Computed values

Compound & Symmetry & System & lab value & Theory & Mean atomic volume [Å3/atom] \\
\hline
CoNiSe$_2$ & P-3m1 & under biaxial strain of -1% in the (0001) plane & - & PBE & 15.1 \\
Ga$_5$AlP$_6$ & Cm & uniaxial [010] strain of -1% & - & PET-MAD-S 1.6 (machine-learned potential) & 20.2 \\
MoTiB2 & I41md & - & - & PBE & 10.3 \\
ordered InTe$_{0.25}$Se$_{0.5}$S$_{0.25}$ & Cm & - & - & revPBE & 31.3 \\
Ta$_5$Pt$_3$Si$_8$ & Pm & - & - & PBEsol & 14.9 \\
ordered PbS$_{0.25}$Se$_{0.5}$Te$_{0.25}$ & Cm & under biaxial strain of +1.5% in the (100) plane & - & MACE-MPA-0 (machine-learned potential) & 31.2 \\
ZrN & P6$_3$/mmc & under biaxial strain of -1.5% in the (0001) plane & unstrained ZrN (Fm-3m): volume = 11.99 Å³/atom (diffraction) & WC & 11.6 \\
ordered W$_{0.5}$Mo$_{0.5}$S$_2$ & R3m & under biaxial strain of +2.25% in the (0001) plane & - & PBE+D3(BJ) & 17.9 \\
ordered Ge$_{0.2}$Si$_{0.8}$C & I-4m2 & - & - & PBEsol & 10.6 \\
CuNiS$_2$ & P-6m2 & - & - & MACE-MPA-0 (machine-learned potential) & 16.2 \\
BaSrTi2O6 & Fm-3m & - & - & SevenNet-l3i5+D3(BJ) (machine-learned potential) & 12.5 \\
LiV$_3$O$_2$F$_6$ & P2$_1$/c & - & - & PBE+U & 11.4 \\
wurtzite InSb & P63mc & - & InSb (F-43m): volume = 33.85 Å³/atom (diffraction) & PET-OMAD-S+D3(BJ) (machine-learned potential) & 33.3 \\
ordered PtSn$_{0.5}$Si$_{0.5}$ & Pmn2$_1$ & under biaxial strain of +2% in the (001) plane & - & r2SCAN & 17.6 \\
ordered In$_{0.75}$Ga$_{0.25}$P & R3m & uniaxial [0001] strain of +2% & - & PET-OMat-S (machine-learned potential) & 25.4 \\
cubic Ba2BiTaO6 & Fm-3m & +2% uniaxial strain along [111] & - & AM05 & 16.0 \\